How well do first-principles methods describe K3B6O10Cl (R3m)?

Volume. In the lab it is 12.91 Å³/atom (293 K, diffraction). Calculations give 13.1 Å³/atom with rVV10, 12.98 Å³/atom with DFT-r2SCAN, 12.75 Å³/atom with r2SCAN+rVV10, 13.32 Å³/atom with revTPSS, 13.01 Å³/atom with optB88-vdW, 12.72 Å³/atom with HSE06+D3, 13.53 Å³/atom with DFT-PBE, 13.04 Å³/atom with rev-vdW-DF2, 13.13 Å³/atom with DFT-HSE06, 13.02 Å³/atom with DFT-PBEsol, 12.39 Å³/atom with DFT (LDA), 12.91 Å³/atom with r2SCANh, 13.13 Å³/atom with PBE0 and 12.85 Å³/atom with r2SCAN+D4.

Density. Experiment gives 2.428 g/cm³ (calculated from X-ray cell, X-ray diffraction). Calculations give 2.42 g/cm³ with DFT-r2SCAN, 2.43 g/cm³ with r2SCANh and 2.32 g/cm³ with DFT-PBE.

Lattice constant a. Measurements give 10.062 Å (X-ray diffraction) and 10.075 Å (296 K, diffraction). Calculations give 10.13 Å with rVV10, 10.07 Å with PBE0, 10.16 Å with DFT-PBE, 10.22 Å with vdW-DF2, 10.27 Å with RPBE, 10.06 Å with DFT-PBEsol, 9.938 Å with DFT (LDA), 10.07 Å with DFT-r2SCAN, 10.11 Å with vdW-DF-cx, 10.05 Å with r2SCANh, 10.1 Å with optB86b-vdW, 10.02 Å with HSE06+D3, 10.06 Å with MS2 and 10.25 Å with revPBE.

Lattice constant c. Measurements give 8.836 Å (293 K, diffraction) and 8.864 Å (296 K, diffraction). Calculations give 8.824 Å with SCAN, 8.858 Å with rev-vdW-DF2, 8.9 Å with DFT-PBEsol, 8.692 Å with DFT (LDA), 8.98 Å with vdW-DF2, 8.973 Å with PBE0, 9.003 Å with revTPSS, 9.069 Å with DFT-PBE, 9.19 Å with BLYP, 8.864 Å with DFT-r2SCAN, 8.831 Å with r2SCAN0, 8.97 Å with DFT-HSE06, 9.252 Å with revPBE and 8.852 Å with HSEsol.